Calculated properties

Crystal & Space group & Case & Functional & Remark & Result & measured \\
\hline
MgZnO2 & R-3m & - & r2SCAN+D4 & doubtful: it includes the strain energy of another functional's geometry & formation energy per atom -2.34 eV per atom & - \\
MoWCa$_2$O$_8$ & C2 & - & GGA-PBE & - & average volume per atom 14.3 Å3/atom & - \\
PdPtBr4 & Pc & - & DFT-LDA & without LO-TO splitting & highest Γ-point phonon frequency 260 cm-1 & - \\
ZrSiC$_2$ & P6$_3$mc & - & HSE06@PBE & - & calculated E$_g$ (direct) 1.105 eV & - \\
Cd$_2$PCl & P3m1 & - & PET-OMat-S (machine-learned potential) & - & formation energy per atom -0.45 eV per atom & - \\
Al$_2$GaInO$_6$ & Cm & (001) plane strained biaxially by -0.5% & GGA-PBE & - & average volume per atom 11.1 Å3/atom & - \\
Al$_2$GaIn$_2$P$_5$ & R3m & +3.6% axial strain along [1$\bar{1}$00] at fixed cross-section & HSE06 hybrid DFT & - & calculated bandgap 1.70 eV & - \\
In$_2$Mn$_3$Re$_3$C$_2$ & P4mm & +1% biaxial strain parallel to (110), zero out-of-plane strain & GGA-PBEsol & not the ground state & mean NN distance 2.157 Å; minimum first-shell distance around Mn 1.902 Å; longest center-to-vertex distance in the Mn coordination polyhedron 2.029 Å & - \\
simple cubic tin & - & - & r2SCAN meta-GGA & - & average volume per atom 28.6 Å3/atom & Sn (I41/amd): volume = 27.05 Å³/atom (diffraction) \\
InSc$_4$N$_5$ & C2/m & uniaxial [010] strain of -1.5% & r2SCANh & - & calculated E$_g$ (direct) 2.362 eV & - \\
hafnon (hafnium silicate) & - & under +1.12% shear between [100] and [001] & r2SCAN meta-GGA & without LO-TO splitting & highest Γ-point phonon frequency 1027 cm-1 & unstrained HfSiO4 (I41/amd): highest zone-centre phonon = 1018 cm⁻¹ (Raman spectroscopy) \\
AlGaCO & P3m1 & - & DFT-LDA & - & calculated bandgap 0.00 eV & - \\